DFT results

C6H14N4O4S2 (P-1), at 0.5 GPa by HSE06+D3 -> calculated min. direct gap 3.682 eV
GaLa2Pd4Pt2 (C2/m, #12) by HSE06 hybrid DFT (remark: doubtful: it includes the strain energy of another functional's geometry) -> formation energy per atom -1.05 eV/atom
MgHgZnTe3 (Imm2) by GLLB-SC -> me* 0.10 m_0
GaO6Y3 (Cmc2_1, #36), under 5 GPa pressure by DD-RSH-CAM -> calculated min. direct gap 6.975 eV, median optical excitation energy 12.57 eV [measured: GaO6Y3 (Cmc21) at ambient pressure: band gap 5.49 eV (powder, UV-visible absorption)]
SbTe2 (C2/m, #12) by TASK -> DOS within ~0.2 eV of EF 0.411 states/eV per atom
CrSb2Zr6 (P-62m, #189), -0.5% [1-100] uniaxial strain by MVS -> DOS within ~0.2 eV of EF 0.864 states/eV per atom
AuCu3Sn4 (P-3m1), +0.5% uniaxial strain along [11-20] by r2SCAN meta-GGA -> DOS within ~0.2 eV of EF 0.312 states/eV per atom, energy difference ΔE with respect to the unstrained lattice 0.047 meV per atom, uniaxial stress (tension positive) 0.266 GPa
caesium iodate (R3m, #160), (0001) in-plane biaxial strain of -0.8% by DFT (PBEsol) (remark: doubtful: two programs disagree under PBEsol) -> me* 0.50 m_0
InN2STi4 (P-6m2, #187) by HSE06 hybrid DFT -> formation energy per atom -1.43 eV/atom
Al4C5Ta (I4/m, #87) by r²SCAN+SOC -> DOS within ~0.2 eV of EF 0.467 states/eV per atom
Hf5In4Ir (P4/mmm, #123) by r2SCAN meta-GGA -> calculated bandgap energy 0.00 eV
Al2B2Cr3 (Cmmm, #65) by r2SCAN meta-GGA (remark: not the ground state) -> DOS within ~0.2 eV of EF 0.350 states/eV per atom, spin polarisation of the electronic states near the Fermi level -63.70 %, largest on-site spin moment 2.611 Bohr magnetons
Ru3MoN2 (P3m1) by PET-MAD-S 1.6 (machine-learned potential) -> formation energy per atom 0.30 eV/atom
Br2H2Si (C2/c, #15), under 6 GPa pressure by optB86b-vdW -> calculated min. direct gap 4.520 eV
H2LuO2S2Y (Pm, #6), (001) in-plane biaxial strain of +1.2% by HSE06 hybrid DFT -> me* 1.28 m_0
Nb5Pd (P4/mmm, #123) by PET-OMAD-S (machine-learned potential) -> compression modulus 163 GPa
quaternary Heusler CoMnRhSn (F-43m, #216) by DFT (PBEsol) -> volume per atom 14.0 Å³ per atom
SrAgTeCl (P4/nmm) by r2SCAN meta-GGA -> me* 0.25 m_0
Ag3Al6Au5 (Amm2, #38), under 7.5 GPa pressure by MVS (remark: doubtful) -> DOS within ~0.4 eV of EF 0.177 states/eV per atom
Hg3Se5TeZn3 (P3m1, #156) by TASK -> hole effective mass (harmonic mean over directions) 0.274 m_0
Mg2Pb2Se5Sn (I4/mmm, #139), under 8 GPa pressure by r2SCAN meta-GGA -> relative volume change -11.52 %
AgAl3Ni4 (P4/mmm, #123) by r2SCAN meta-GGA -> volume per atom 12.2 Å³ per atom
TaCo2Al5 (I4/mmm) by r²SCAN+rVV10 -> formation energy per atom -0.43 eV/atom
LaTiZr6 (P-6m2, #187) by MACE-MPA-0 (machine-learned potential) -> volume per atom 23.6 Å³ per atom
ordered Na0.5Li0.5TaO3 (R3, #146), ordered R3 structure with 100% unlike-atom pairs by HISS -> calculated bandgap energy 5.80 eV
AsGa2In4Sb5 (Pmm2, #25) by SCAN (remark: doubtful: it includes the strain energy of another functional's geometry) -> formation energy per atom -0.17 eV/atom
IrLiSnZr (F-43m, #216) by r2SCAN meta-GGA -> C44 102.6 GPa, Hill-averaged Poisson ratio 0.277, isotropic aggregate VP 5.012 km/s, S-wave velocity of the polycrystalline material 2.786 km/s, Debye temperature from elastic wave velocities 360.4 K
SeSn3Te2 (P-3m1, #164) by DFT (PBEsol) -> formation energy per atom -0.34 eV/atom
Ni2CuAuSe8 (C2/m) by PBEsol+DMFT -> maximum PM-phase persistent d-shell moment 0.161 Bohr magnetons, largest instantaneous d-shell magnetic moment 1.094 Bohr magnetons, mass enhancement m*/m 1.170
AuNi4Sn (C2/m, #12) by SevenNet-0 (machine-learned potential) -> volume per atom 13.7 Å³ per atom
AuHf3N (Pm-3m, #221), (110) in-plane biaxial strain of -2% by rVV10 -> DOS within ~0.2 eV of EF 0.593 states/eV per atom, energy difference ΔE with respect to the unstrained lattice 12.95 meV per atom, mean biaxial stress (tension positive) -6.067 GPa
tungstic oxide (P6_322, #182) by DFT-LDA -> calculated bandgap energy 1.26 eV [measured: WO3 (P21/c): band gap 2.6 eV (bulk)]